rutile GeO₂ (P4₂/mnm, tetragonal) was studied in r2SCANh, where its volume equals 9.2 Å^3/atom. As measured, GeO2 (P42/mnm) has a volume of 9.26 Å³/atom (diffraction).

Li2ZnSnSe4 (Pc) was studied in vdW-DF2, where its calculated smallest direct gap equals 1.12 eV. In the lab, it shows a band gap of 2.0 eV (powder, diffuse reflectance).

Within PBE+D3, L12 Pd₃Sn is found to have a lattice parameter a of 3.985 Å. Experimentally, it has a = 3.968 Å (297 K, X-ray diffraction).

As2 U1 (P4/nmm, tetragonal) was studied in r2SCAN0, where its spin magnetic moment of U equals 2.02 Bohr magnetons. Measurements on it find an ordered moment of 1.61 μB (for U).

Within revPBE+D3, inverse Heusler Fe₂CoGa is found to have a volume of 11.3 Å^3/atom. As measured, Fe2CoGa (Fm-3m) has a volume of 11.99 Å³/atom (diffraction).

Within rVV10, C16 Zr2Ni (I4/mcm) is found to have a longitudinal elastic wave velocity of 4.57 km s⁻¹, a speed of sound (shear) of 1.72 km s⁻¹ and a Debye temperature θ_D of 214 K. In the lab, Zr2Ni (I4/mcm) shows a longitudinal speed of sound of 4.3 km/s (tetragonal CuAl2-type, 300 K, ultrasonic sound velocity), a transverse speed of sound of 1.801 km/s (tetragonal CuAl2-type, 300 K, ultrasonic sound velocity) and a Debye temperature of 221 K (calorimetric, ac calorimetry).

Within optB88-vdW, EuZn2P2 (P-3m1) is found to have a volume of 19.8 Å^3/atom.

monoclinic NaSbS2 (C2/c) was studied in DFT-PBE, where its volume equals 24.8 Å^3/atom. In experiments on NaSbS2 (P-1), the volume is 23.95 Å³/atom (diffraction).

hcp Er was studied in r2SCAN0, where its volume equals 31.7 Å^3/atom. Experiment gives it a volume of 30.64 Å³/atom (diffraction).

Within B3LYP, Mn3Al2Si3O12 (Ia-3d) is found to have a calculated VBM–CBM gap of 5.53 eV.

Within QSGW with the vertex, defect chalcopyrite CdGa2S4 (I-4) (on the r2SCAN structure) is found to have a calculated smallest direct gap of 3.84 eV. In the lab, CdGa2S4 (I-4) shows a smallest direct gap of 3.44 eV (direct, optical absorption).

Within HSEsol, CaGeO3 perovskite (Pnma) is found to have a C33 of 370 GPa, a C44 of 140 GPa and a C66 of 156 GPa.

Within BLYP, CsCl-type LuPd (Pm-3m) is found to have a formation energy of -0.98 eV atom⁻¹.

Cu1 In1 Te2 (I4̄2d, tetragonal) was studied in BEEF-vdW, where its volume equals 32.2 Å^3/atom. In the lab, Cu1 In1 Te2 (I-42d) shows a volume of 29.33 Å³/atom (diffraction).

C15 ScIr₂ was studied in rVV10, where its lattice parameter a equals 7.467 Å. Experimentally, ScIr2 (Fd-3m) has a = 7.348 Å (C15).

B3 Cs1 O5 (P2₁2₁2₁, orthorhombic) was studied in vdW-DF-cx, where its lattice parameter a equals 6.225 Å, its cell parameter along the b axis equals 8.528 Å and its unit cell dimension c equals 9.119 Å. In experiments on it, a = 6.18, b = 8.48, c = 9.17 Å (diffraction, on the paper's own axes).

Within PBE+U, ilmenite CoTiO₃ (remark: in its own antiferromagnetic order) is found to have a net magnetization of 0.00 μB per atom.

Within BEEF-vdW, CdI2-type MgI₂ (P3̄m1, trigonal) is found to have a lattice parameter a of 4.240 Å and a unit cell dimension c of 7.315 Å. Experiment gives it a = 4.148, c = 6.894 Å (hexagonal).

Within r2SCAN+D4, K3GdF6 (P21/c) (remark: without LO-TO splitting) is found to have an ω_max(Γ) of 461 cm^-1.

L12 YbIn₃ was studied in vdW-DF2, where its longitudinal elastic wave velocity equals 2.39 km s⁻¹, its speed of sound (shear) equals 1.28 km s⁻¹ and its Debye temperature θ_D equals 138 K.

Within r2SCAN+D3, Al1 Pd2 (Pnma, orthorhombic) is found to have a lattice parameter a of 5.380 Å, a cell parameter along the b axis of 4.057 Å and a unit cell dimension c of 7.744 Å.

Within AM05, LiSrAlF₆ (LiSAF) is found to have a volume of 13.0 Å^3/atom.

Within LAK, orthorhombic WTe₂ is found to have a lattice parameter a of 3.547 Å, a cell parameter along the b axis of 6.376 Å and a unit cell dimension c of 15.371 Å. Experimentally, it has a = 3.496, b = 6.282, c = 14.073 Å (orthorhombic Td, earlier experimental lattice parameter, on the paper's own axes).

Ga1 K1 Se4 Sn1 (I222, orthorhombic) was studied in PBE0, where its volume equals 32.9 Å^3/atom.

magnetite (Fe3O4) (Fd-3m) was studied in PBEsol+U, on the crystal relaxed again in that, with a U of 3.5 eV on Fe (remark: the highest of several), where its Γ-point LO phonon wavenumber equals 653 cm^-1.

hexagonal ReB₂ was studied in B3LYP, where its lattice parameter a equals 2.918 Å and its unit cell dimension c equals 7.494 Å. In the lab, it shows a = 2.899 Å (hexagonal ReB2, synchrotron powder XRD).

Within vdW-DF-cx, alpha-La₂S₃ is found to have a lattice parameter a of 7.507 Å, a cell parameter along the b axis of 4.127 Å and a unit cell dimension c of 15.683 Å. In experiments on it, a = 7.66, b = 4.22, c = 15.95 Å (diffraction, on the paper's own axes).

Within vdW-DF-cx, AlB2-type YB₂ is found to have a formation energy of -0.67 eV atom⁻¹.

Ge1 O3 Sr1 (Pm3̄m, cubic) was studied in revTPSS, where its C33 equals 324 GPa, its C44 equals 149 GPa and its C66 equals 149 GPa.

CoPdO₂ delafossite was studied in vdW-DF2, where its incompressibility equals 169 GPa. Experiment gives CoPdO2 (R-3m) a bulk modulus of 224 GPa (3-layer polytype, powder, high-pressure XRD to 10 GPa).

Within PBE0, matlockite-type BiOI is found to have a calculated VBM–CBM gap of 2.97 eV. Measurements on it find a band gap of 1.89 eV (matlockite (PbFCl type), single crystal, indirect).

orthorhombic GeS₂ (Fdd2, orthorhombic) was studied in SCAN, where its lattice parameter a equals 11.708 Å, its cell parameter along the b axis equals 22.667 Å and its unit cell dimension c equals 7.150 Å. In experiments on it, a = 11.66, b = 22.34, c = 6.86 Å (diffraction, on the paper's own axes).